## TaNb2Se6 (No. 12), (001) in-plane biaxial strain of +1.5%
PBEsol results
density of states within about 0.2 eV of the Fermi level: 0.471 states/eV per atom

## B2 MnPt (Pm-3m)
r2SCAN+rVV10 results
remark: not the ground state; doubtful
density of states within about 0.2 eV of the Fermi level: 0.554 states/eV per atom
mean Fermi velocity: 4.823 10⁵ m/s
spin polarisation near the Fermi level: -47.08 %

## LaYTi2O6 (Pm)
SevenNet-l3i5 (machine-learned potential) results
remark: doubtful: it relaxed to a cell whose proportions differ from the given one's by over 8%
lowest optical phonon at the zone centre (negative if imaginary): -120.7 cm⁻¹

## ScInAl2N4 (P1), P1 order with 67% unlike pairs
PBE results
density: 4.408 g/cm³
mean distance to the nearest neighbour: 1.956 Å
lattice constant a: 6.136 Å
lattice constant b: 6.794 Å
lattice constant c: 8.408 Å

## cubic BaSnO3 (No. 221)
LDA results
formation energy: -2.57 eV/atom

## ordered Ta0.75Nb0.25C (No. 221), (001) in-plane biaxial strain of +2.4%
SevenNet-l3i5 (machine-learned potential) results
volume: 11.7 Å³/atom

## HfSi (P63/mmc)
PBE results
volume: 23.9 Å³/atom
experiment: HfSi (Pnma): volume = 16.97 Å³/atom (diffraction)

## Sc2InN3 (Immm), -2% uniaxial strain along [010]
PET-OMAD-S+D3(BJ) (machine-learned potential) results
volume: 11.2 Å³/atom

## TaO2Br (P4/mmm)
SevenNet-0 (machine-learned potential) results
formation energy: -2.23 eV/atom

## MgIn2Si2 (No. 99)
PET-OMat-S (machine-learned potential) results
formation energy: 0.36 eV/atom

## CaCl2, 2D sheet, uniaxial strain ε_yy = -1.5%, y in-plane and ⊥ shortest lattice vector
HSE06@PBE results
calculated smallest direct gap: 7.742 eV

## HfNb (No. 166)
LDA results
remark: doubtful: it includes the strain energy of another functional's geometry
formation energy: 0.26 eV/atom

## ordered Mg0.5Zn0.5Se (No. 156)
HSE06 results
calculated band gap: 2.62 eV

## B3Sb2As (No. 44), (001) in-plane biaxial strain of +1.5%
PBEsol results
remark: doubtful
static dielectric constant: 11.7

## In2GaSb2P (Imm2)
MACE-MPA-0 (machine-learned potential) results
bulk modulus: 49 GPa

## La4PdZnO8 (No. 12)
PBE results
remark: doubtful: the gap is so narrow that the bands may be inverted
hole mass (harmonic mean over directions): 1.536 m_e

## MgZnTe2 (P3m1)
LDA results
formation energy: -0.52 eV/atom

## WO3 (No. 129), +3% strain applied along the [110] axis
r2SCAN results
calculated band gap: 0.54 eV
experiment: WO3 (P21/c): band gap = 2.6 eV (n-type)

## BaSrZr2O6 (No. 38)
LDA results
remark: doubtful: it includes the strain energy of another functional's geometry
formation energy: -3.63 eV/atom

## NbTe4 (P4/mcc)
PBE results
bulk modulus: 33 GPa

## In3GaAlSb5 (Cm), -3% biaxial strain in the (100) plane
PBE results
volume: 32.5 Å³/atom

## W2MoO9 (Cmmm), +1% uniaxial strain along [010]
PBE results
volume: 15.5 Å³/atom

## 4H-SnS2 (P63mc)
HSE06@PBE results
calculated band gap: 1.88 eV
experiment: band gap = 2.22 eV (4-layer polytype, optical absorption)

## LaLuO3 (No. 156), (0001) in-plane biaxial strain of +2%
r2SCAN results
volume: 14.9 Å³/atom